Within DD-r2SCANH, a V_{Si}^{0} center in ZrSiC2 (P3m1) (supercell of 36 atoms) is found to have a calculated largest energy gap near the Fermi level of 1.008 eV and a calculated electronic gap between occupied and empty levels of 0.218 eV.
Within HSE06, a Hf_{Ni} center in Ni2GeO4 (Fd-3m) (sublattice concentration 1/8) (remark: doubtful: the moment doesn't fit the electron count, so bands are partly filled on this k-mesh) is found to have a calculated largest energy gap near the Fermi level of 1.706 eV, a calculated electronic gap between occupied and empty levels of 0.000 eV, a net magnetic moment of the simulation cell (spin only) of 12.5 Bohr magnetons and a largest on-site spin moment of 1.726 Bohr magnetons.
Within DD-RSH-CAM, the aluminum rhodium oxide Al11RhO18 (P1) (dopant pair: middle) (remark: doubtful: the cells may differ in a second way, such as a distortion that only some of them made, so their differences needn't come from the stated change) is found to have a calculated largest energy gap near the Fermi level of 6.227 eV and a calculated electronic gap between occupied and empty levels of 6.227 eV.
As measured, undoped Ag2GeS3 (Cmc21) has a band gap of 1.98 eV (optical absorption edge). Pd substituting for Ag in Ag2GeS3 (Cm) (1 in 12) was studied in r2SCAN+SOC, where its calculated largest energy gap near the Fermi level equals 0.559 eV and its calculated electronic gap between occupied and empty levels equals 0.000 eV.
Ag2CdSiSe3Te (Cm) was studied in HSE06, where its calculated largest energy gap near the Fermi level equals 1.243 eV and its calculated electronic gap between occupied and empty levels equals 1.243 eV.
A Cu_{Ag} center in silver arsenide AgAs2 (P21/c) (sublattice concentration 1/8) was studied in r2SCAN-L, where its calculated largest energy gap near the Fermi level equals 0.483 eV and its calculated electronic gap between occupied and empty levels equals 0.483 eV.
Within LC-ωPBE, a Cu_{Ag} center (site 2 of 2) in scandium palladium silver oxide Sc3PdAg3O8 (C2/m) (sublattice concentration 1/6) is found to have a calculated largest energy gap near the Fermi level of 7.265 eV and a calculated electronic gap between occupied and empty levels of 7.265 eV.
A V_{Sr}^{0} center (8-fold site) in strontium chromium oxide Sr3Cr2O8 (C2) (supercell of 26 atoms) was studied in r2SCAN+rVV10, where its calculated largest energy gap near the Fermi level equals 2.212 eV and its calculated electronic gap between occupied and empty levels equals 0.303 eV.
A Mo_{Ta} center in calcium lanthanum tantalum oxide Ca2LaTaO6 (R-3) (sublattice concentration 1/7) was studied in CAM-B3LYP (remark: doubtful), where its calculated largest energy gap near the Fermi level equals 5.266 eV.
A V_{Zn}^{0} center (site 1 of 4) in ordered Hg0.375Zn0.625Te (Cm) (supercell of 32 atoms) was studied in HSE06, where its calculated largest energy gap near the Fermi level equals 1.117 eV and its calculated electronic gap between occupied and empty levels equals 0.000 eV.
Within HSE06, the magnesium scandium gallium sulfide MgScGaS4 (Imma) is found to have a calculated largest energy gap near the Fermi level of 1.387 eV and a calculated electronic gap between occupied and empty levels of 1.387 eV.
Within mBEEF, a Hg_{Cd} center in CdZn3Se2Te2 (P3m1) (sublattice concentration 1/4) is found to have a calculated largest energy gap near the Fermi level of 0.378 eV and a calculated electronic gap between occupied and empty levels of 0.378 eV.
A S_{Br} center (site 1 of 4) in molybdenum bromide MoBr3 (Pmmn) (sublattice concentration 1/24) was studied in HSE06, where its calculated largest energy gap near the Fermi level equals 1.809 eV, its calculated electronic gap between occupied and empty levels equals 1.809 eV, its net magnetic moment of the simulation cell (spin only) equals 1 Bohr magnetons and its largest on-site spin moment equals 2.284 Bohr magnetons.
Measurements on undoped CaSnN2 (R-3m) find a band gap of 2.3 eV (UV-vis diffuse reflectance). Within HSE06, a Li_{i}^{0} center in calcium tin nitride CaSnN2 (R-3m) (supercell of 28 atoms) is found to have a calculated largest energy gap near the Fermi level of 2.680 eV and a calculated electronic gap between occupied and empty levels of 0.000 eV.
A V_{B}^{0} center in GaAl2BAs4 (Pmm2) (supercell of 64 atoms) was studied in PBEsol, where its calculated largest energy gap near the Fermi level equals 0.565 eV and its calculated electronic gap between occupied and empty levels equals 0.000 eV.
When MgO2 (Pa-3) is measured, the optical gap is 4.41 eV (nanostructure, UV-Vis absorption). Within r2SCAN, a Pd_{Mg} center in cubic MgO2 (sublattice concentration 1/16) is found to have a calculated largest energy gap near the Fermi level of 1.816 eV and a calculated electronic gap between occupied and empty levels of 1.816 eV.
In experiments on undoped CaF2 (Fm-3m), the band gap is 12.0 eV (approximate value). A neutral H interstitial in CaF2 (Pnma) (24-atom cell) was studied in HSE12s, where its calculated largest energy gap near the Fermi level equals 4.853 eV, its calculated electronic gap between occupied and empty levels equals 4.853 eV, its net magnetic moment of the simulation cell (spin only) equals 1 Bohr magnetons and its largest on-site spin moment equals 0.381 Bohr magnetons.
In experiments on MgMoO4 (C2/m), the optical gap is 4.97 eV (the energy at which the edge's Urbach tails converge, from 100 to 500 K, by optical absorption, on a single crystal). Within DD-r2SCANH, a neutral Mg vacancy in MgMoO4 (Cmcm) (36-atom cell) (remark: doubtful) is found to have a calculated largest energy gap near the Fermi level of 3.826 eV.
Within N12, Ge6STe5 (P1) is found to have a calculated largest energy gap near the Fermi level of 0.304 eV and a calculated electronic gap between occupied and empty levels of 0.304 eV.
An As_{O} center in rubidium lithium oxide RbLiO (Pnma) (sublattice concentration 1/8) was studied in HISS (remark: doubtful), where its calculated largest energy gap near the Fermi level equals 1.478 eV.
Within HSEsol, InGa3TeSe3 (P3m1) is found to have a calculated largest energy gap near the Fermi level of 1.106 eV and a calculated electronic gap between occupied and empty levels of 1.106 eV.
When LiNbO3 (R3c) is measured, the band gap is 4.0 eV (approximate value). trigonal LiNbO3 was studied in HISS, where its calculated largest energy gap near the Fermi level equals 5.900 eV and its calculated electronic gap between occupied and empty levels equals 5.900 eV.
A F_{O} center (site 5 of 12) in RbHSeO4 (P1) (4.17% F substitution) was studied in HSE06, where its calculated largest energy gap near the Fermi level equals 2.835 eV, its calculated electronic gap between occupied and empty levels equals 2.427 eV, its net magnetic moment of the simulation cell (spin only) equals 1 Bohr magnetons and its largest on-site spin moment equals 0.226 Bohr magnetons.
Within SCAN0, a neutral Se vacancy (next to 2 Mg and 4 Pb) in MgPbSe2 (P-1) (32-atom cell) is found to have a calculated largest energy gap near the Fermi level of 1.526 eV and a calculated electronic gap between occupied and empty levels of 1.526 eV.